Computed values

crystal & space group & theory & volume per atom [Å^3/atom] & expt. \\
\hline
PbPtTe & P213 & r2SCAN meta-GGA & 24.8 & - \\
Sr23MoSi7PO8 & Pm & r²SCAN+rVV10 & 24.8 & - \\
CdI2-type rhodium ditelluride & - & r²SCAN+rVV10 & 24.0 & RhTe2 (Pa-3): volume = 22.27 Å³/atom (diffraction) \\
AlCrSbO6 & P42nm & r²SCAN+U & 9.9 & - \\
BaNd₄Os₅Si₁₅ & I4 & r2SCAN meta-GGA & 18.2 & - \\
MgCd₃Sb₈Si₂Br₁₆ & P3m1 & rev-vdW-DF2 & 33.1 & - \\
Al₄GeSb₂Te & I4̄2m & r²SCAN+rVV10 & 27.9 & - \\
KPtGa₆ & P4/nmm & r2SCAN meta-GGA & 19.7 & - \\
ruthenium tetraoxide (RuO₄) & I4̄3m & DFT (PBEsol) & 19.6 & - \\
Cu₆Ge₅O₁₄(BO₃)F & P1 & r²SCAN+U & 16.7 & - \\
Ag₇Cu₈InAl₁₆S₃₂ & Cm & r²SCANh & 19.9 & - \\
K₇La₅H₂O₁₀ & C2/m & HSEsol & 18.3 & - \\
indium antimony telluride (In₃SbTe₂) & P3m1 & r²SCAN+rVV10 & 35.5 & - \\
Au₄AlS₄ & I4̄2m & r2SCAN meta-GGA & 23.1 & - \\
PaNb₂₇V₂₆C₅₄ & P3̄m1 & DFT (PBEsol) & 10.1 & - \\
IrAsS & Pca2₁ & r2SCAN meta-GGA & 16.4 & - \\
InZr₄N₄ & I4/mmm & r2SCAN meta-GGA & 14.3 & - \\
NiAu₃ & P4/mmm & r2SCAN meta-GGA & 15.7 & - \\
I-copper tungsten sulfide & - & r2SCAN meta-GGA & 22.3 & - \\
Sr4Zn3Si3O13 & P-43n & r2SCAN meta-GGA & 16.5 & - \\
Y5TaWO12 & C2 & r2SCAN meta-GGA & 13.3 & - \\
NiTi11O24 & C2/m & r²SCAN+U & 10.3 & - \\
LaTiNbO₆ & Pna2₁ & r²SCANh & 12.5 & - \\
Sr₁₂Ge₃SiO₈ & I23 & r2SCAN meta-GGA & 22.2 & - \\
CaAg₇BeIn₂₃As₁₆Se₁₆ & P1 & HSEsol & 27.2 & - \\
ScSiTe₃ & P1̄ & r²SCAN+rVV10 & 31.1 & - \\
Mg2P2Se6 & R-3 & r²SCAN+rVV10 & 23.9 & volume = 23.91 Å³/atom (diffraction) \\
Gd₄Si₂O₇S₃ & I4₁/amd & r2SCAN meta-GGA & 15.0 & volume = 14.93 Å³/atom (diffraction) \\
RbAlTh₂Ti₂O₁₀ & P2₁/c & DFT (PBEsol) & 13.2 & - \\
ordered Cd₀.₂₅Zn₀.₇₅O & R3m & r²SCAN+rVV10 & 12.7 & - \\
praseodymium orthoaluminate (PrAlO₃) & Pbcm & r2SCAN meta-GGA & 12.5 & PrAlO3 (R-3c): volume = 10.78 Å³/atom (diffraction) \\
LuVO₃ & Pnma & r2SCAN meta-GGA & 10.9 & - \\